Calculated properties

## Ag12Sn2BiPb (space group I4/mmm)
MACE-MPA-0 (machine-learned potential) results
remark: without LO-TO splitting
highest optical phonon frequency at Γ: 119 1/cm

## CsLi2Cl3 (space group P-4m2)
LDA results
softest optical mode frequency at q = 0 (negative if unstable): 73.60 1/cm

## Sc2AsSb (space group P63/mmc)
MACE-MPA-0 (machine-learned potential) results
mean atomic volume: 23.0 A^3/atom

## Y2HgAl (space group P4/mmm), lattice fixed to that of Y2ZnAl
PBEsol results
θD^el: 266.6 K

## Pd3Pt3Ge8 (space group P2/m), ordered, space group P2/m, 100% unlike pairs
PBEsol+DMFT results
maximum long-time d-shell magnetic moment in the paramagnetic phase: 0.010 Bohr magnetons
largest unscreened (instantaneous) d-shell local moment: 0.783 Bohr magnetons
quasiparticle mass enhancement factor m*/mb: 1.006

## SrCu2GeS4 (space group I-42m)
r2SCAN results
mean atomic volume: 20.4 A^3/atom
measured: SrCu2GeS4 (P32): volume = 20.81 Å³/atom (diffraction)

## FePdS2 (space group P-6m2), on the lattice of VPdS2
r2SCAN results
mean nearest-neighbour distance: 2.307 Å
avg. NN distance at the Fe site (6 neighbors): 2.317 Å

## WTaPd4 (space group P4/mmm)
PET-OMat-S (machine-learned potential) results
mean atomic volume: 15.7 A^3/atom

## Sn2Cr3S8 (space group C2/m)
PBEsol results
mean atomic volume: 19.9 A^3/atom

## TeAsI (space group P3m1)
rev-vdW-DF2 results
softest optical mode frequency at q = 0 (negative if unstable): 71.66 1/cm

## BaCa2CuSi2O8 (space group P-3m1)
r2SCAN results
power reflection coefficient at 589 nm: 10.26 %
refractive index at a wavelength of 589 nm: 1.934
optical constant k at λ = 589 nm: 0.112
refractive index at a wavelength of 193 nm: 2.331
optical constant k at λ = 193 nm: 0.149

## Ag3PSe4 (space group Pmn21), ε_biax = +3% in the (001) plane, all other strains zero
PBEsol results
remark: doubtful: the gap is so narrow that the bands may be inverted
electron effective mass m*: 0.12 m_e